Compound; Space group; Case; Theory; Calculated band-gap energy [eV]; lab value
trigonal ordered Sc0.5Ga0.5N; P3m1, No. 156; (11-20) surface plane, 10.1 Å slab; HSE03; 2.7; -
InAlAs2; P3m1; -; GGA-PBEsol; 0.5; -
InGaSe2; Cm; sheet, 2 layers; HSE06@PBE; 1.9; -
cubic ordered AgBr0.25Cl0.75; Pm-3m, No. 221; -; HSE06 hybrid DFT; 2.1; -
orthorhombic B4 Sc1 Y1; Immm, No. 71; -; r2SCAN meta-GGA; 0.0; -
beta-Ge3N4; P63/m; (0001) surface, 6.2 Å film; HSE06@PBE; 2.3; -
hexagonal Nb1 P1; P-6m2, No. 187; -; DFT-LDA; 0.0; Nb1 P1 (non-centrosymmetric tetragonal, I41md): band gap = 0 eV (metallic, no gap)
orthorhombic Bi1 Cl2 Cu1 S1; Cmcm, No. 63; (100) surface plane, 4.0 Å slab; PBEsol+D3; 1.6; bulk Bi1 Cl2 Cu1 S1 (orthorhombic Cmcm): band gap = 1.25 eV (powder, UV-vis-NIR diffuse reflectance)
K; -; slab model of the (001) surface, thickness of about 8 Å, with substitution of the outermost K by Pb; PBE+SOC; 0.0; -
triclinic ordered YSc3Al0.5Ga0.5N5; P1, No. 1; -; PBE0; 2.1; -
Hf2ZrSnO8; I-42m; -; DFT-LDA; 3.6; -
monoclinic Bi1 Ge2 Sb1 Te5; Cm, No. 8; (010) surface plane, 6.1 Å slab; GGA-PBEsol; 0.7; -
AlCu; C2/m; (001) surface, 21.6 Å film; GGA-PBE; 0.0; bulk AlCu (body-centered orthorhombic): band gap = 0 eV (metallic, no gap)
cubic Ca2 Si1; Fm-3m, No. 225; (111) surface plane, 12.4 Å slab; r2SCAN meta-GGA; 0.9; bulk Ca2 Si1 (Pnma): band gap = 0.9 eV (298 K)
orthorhombic O4 S1 Sn1; Pnma, No. 62; -; DFT-LDA; 3.7; -
orthorhombic Hf1 O2; Pca2_1, No. 29; -; r2SCAN meta-GGA; 5.0; Hf1 O2 (phase not stated): band gap = 5.68 eV (approximate value)